First-principles data

Calculations on layered LiRhO2 with DD-r2SCANH with spin-orbit coupling yield an excess of the least direct gap over the band gap by DD-r2SCANH of 0.03 eV.
Calculations on Li3Cu2Be [Pmm2, orthorhombic] with DFT-r2SCAN yield a density of 3.27 g/cm³, an energy above competing phases of 127 meV/atom, a cohesive energy of 2.65 eV/atom and a states at Fermi level of 0.25 per eV per atom.
With r2SCAN+D4, we obtain for Cu2PtBr6 [R-3, rhombohedral] a volume of 25.2 Å³/atom.
Experimentally, Ti3SiC2 (P63/mmc) has a bulk modulus of 187 GPa (polycrystal). Calculations on alpha-titanium carbosilicide with PBEsol, Reuss's bound at 300 K yield a Reuss bulk modulus at 300 K by PBEsol of 189.6 GPa.
Calculations on Cs2Au [I4/mmm, tetragonal] with DFT-r2SCAN yield a phonon-limited resistivity at 300 K along the best direction of 36.03 μΩ cm, a ratio of the highest to the lowest resistivity by direction of 2.12, a phonon-limited resistivity at 77 K by Ziman's formula in r2SCAN of 10.89 μΩ cm, a rise of the phonon-limited resistivity with temperature at 300 K in r2SCAN of 0.33 % per K, a Drude lifetime of the electrons at 300 K in r2SCAN of 25.4 fs and a plasma energy in r2SCAN of 2.10 eV.
With r2SCAN+rVV10, we obtain for AgSrO2 [P4/mmm, tetragonal] a density of 6.47 g/cm³, an energy above competing phases of -10 meV/atom, a cohesive energy of 4.42 eV/atom and a states at Fermi level of 0.15 per eV per atom.
Calculations on YCl [R-3m] with r2SCAN+rVV10 yield a formation energy of -1.82 eV/atom.
Calculations on Na2PdCuH6 [Fm-3m, cubic] with DFT-r2SCAN yield a volume of 8.8 Å³/atom.
Calculations on Rb4CdSbCl3 [Pmn21] with DFT-r2SCAN yield a mean electron effective mass of 0.28 m_e.
Calculations on MnOs [Pm-3m, cubic] with DFT-r2SCAN yield a density of 15.13 g/cm³, a cohesive energy of 5.73 eV/atom and a states at Fermi level of 0.43 per eV per atom.
Calculations on CaTh2Cu2P4 [R-3m] with DFT-r2SCAN yield a volume of 21.4 Å³/atom.
Calculations on WTcIr2 [Pmm2, orthorhombic] with phonons alone in PBEsol, at 300 K yield a mean free path of electrons at 300 K of 11.8 nm.